Computed values

* GeBr2 (space group Cmce): r2SCAN+rVV10 atomic volume 29.6 Å^3/atom [experiment: GeBr2 (P21/c): volume 30.49 Å³/atom (diffraction)]
* BaAg2Zn5 (space group Immm): r2SCAN meta-GGA atomic volume 20.2 Å^3/atom